formula  space group  case  theory  remark  result  expt.
C5 Fe1 O5  C2/c  -  mTASK  doubtful  electron effective mass m* 5.09 m_0  -
Ba1 Mn1 Sb2  P4/nmm  -  PET-OMat-S (machine-learned potential)  -  volume per atom 30.6 Å3/atom  Ba1 Mn1 Sb2 (I4/mmm): volume 31.22 Å³/atom (diffraction)
C4Cl3CoO4Ge  R3  at 1 GPa  r²SCAN+D3(BJ)  doubtful  m_h* (harmonic average over directions) 7.931 m_0  -
Ag2 Br6 W1  R-3  -  vdW-DF-C09  doubtful: it includes the strain energy of another functional's geometry  heat of formation -0.68 eV per atom  -